Computed values

crystal; symmetry; case; measured; theory; remark; result
Chevrel-phase Mo6SnS8; -; +0.8% axial strain in the [0001] direction; -; DFT-PBEsol; -; mean lateral strain ε_lat -0.294 %
cubic Co4N (tetracobalt nitride); #215; -; -; MACE-MPA-0 (machine-learned potential); -; volume 10.6 A^3/atom
ZrTaC2; P4/mmm; -; -; DFT-r2SCAN; without LO-TO splitting; highest-frequency Γ mode without LO–TO splitting 631 cm-1
tetragonal Co2NiSi6; #139; under biaxial strain of +2.4% in the (001) plane; -; DFT-PBEsol; -; "DOS within ~0.2 eV of EF 0.245 states/eV per atom; strain energy per atom 10.01 meV atom⁻¹; average in-plane normal stress (+ tensile, − compressive) 5.196 GPa"
rhombohedral CaAg4As2; #166; -; -; DFT-PBE; -; formation energy per atom -0.30 eV per atom
trigonal Pr2O2S (praseodymium oxysulfide); #164; -; density = 6.16 g/cm³ (hexagonal), a = 3.974, c = 6.825 Å (hexagonal); DFT-PBEsol; -; "density ρ 6.582 g/cm³; average nearest-neighbor distance 2.441 Å; a 3.884 Å; unit-cell edge length c 6.680 Å; mean Pr-site bond distance (CN = 4) 2.330 Å"
tetragonal Ta4N5; #87; -; -; DFT (LDA); -; DOS within ~0.2 eV of EF 0.177 states/eV per atom
cubic LiInCo4Se8; #216; -; -; PET-OMat-S (machine-learned potential); -; compression modulus 67 GPa
rhombohedral ScAlO3 (scandium aluminate); #161; +2.4% axial strain in the [11-20] direction; -; DFT-PBE; doubtful; electron band mass 2.77 mₑ
In4Te3S; Cmmm; -; -; DFT-PBE; -; "a 7.115 Å; unit-cell edge length b 12.12 Å; unit-cell edge length c 11.97 Å; density ρ 5.627 g/cm³; average nearest-neighbor distance 2.946 Å; minimum first-shell distance around In 2.530 Å"
Ge2SeTe; -; sheet, +1.5% biaxial strain in its plane; -; GLLB-SC; -; electron band mass 0.22 mₑ
GaAlN2; R3m; -; -; PET-OMAD-S+D3(BJ) (machine-learned potential); -; volume 10.7 A^3/atom
wurtzite aluminum arsenide; #186; -; AlAs (zincblende, F-43m): bulk modulus = 74 GPa; DFT-r2SCAN; -; compression modulus 76 GPa
orthorhombic AgAuSn8; #21; -; -; MACE-MPA-0 (machine-learned potential); -; volume 26.3 A^3/atom
VOF; Pnma; -; -; DFT (LDA); -; "DOS within ~0.4 eV of EF 0.387 states/eV per atom; near-EF spin polarization 93.73 %; highest spin magnetic moment among all atomic sites 1.868 μB; structural energy difference relative to the R-3 form -38.85 meV atom⁻¹"
trigonal TaSi3C2Ge2; #156; -; -; DFT (LDA); doubtful: it includes the strain energy of another functional's geometry; formation energy per atom 0.20 eV per atom
tetragonal Fe6SnGeC2; #123; -; -; PET-OMat-S (machine-learned potential); -; volume 10.8 A^3/atom
Sc2YN3; Immm; -; -; DFT-PBE; -; compression modulus 181 GPa
tetragonal zirconia; -; under biaxial strain of -3% in the (110) plane; "unstrained ZrO2 (P42/nmc): a = 3.592, c = 5.179 Å (diffraction); unstrained ZrO2 (tetragonal, P42/nmc): density = 6.1 g/cm³ (high-temperature form)"; DFT-PBE; -; "a 3.591 Å; unit-cell edge length c 5.122 Å; density ρ 6.200 g/cm³; average nearest-neighbor distance 2.080 Å; minimum first-shell distance around Zr 2.080 Å; longest Zr–X distance (X = first-shell neighbor) 2.080 Å"
ZrNBr; -; sheet, -1% biaxial strain in its plane; -; DFT (LDA); -; electron affinity 4.64 eV
AlB2-type holmium diboride; -; under biaxial strain of -1% in the (0001) plane; unstrained HoB2 (P6/mmm): volume = 11.85 Å³/atom (diffraction); MACE-MPA-0 (machine-learned potential); -; volume 11.5 A^3/atom
elpasolite K2NaCrF6; -; -; volume = 14.17 Å³/atom (293 K, diffraction); PET-OMat-S (machine-learned potential); -; volume 15.0 A^3/atom
B1 silver chloride; -; applied [001]–[110] shear of +4.5%; unstrained AgCl (Fm-3m): band gap = 3.2 eV (298 K); HSE06@PBE; -; theoretical band gap 2.32 eV
monoclinic Au3CuSn4; #10; (010)-plane biaxial strain: -2.4%, cell clamped out of plane; -; LAK; -; DOS within ~0.2 eV of EF 0.292 states/eV per atom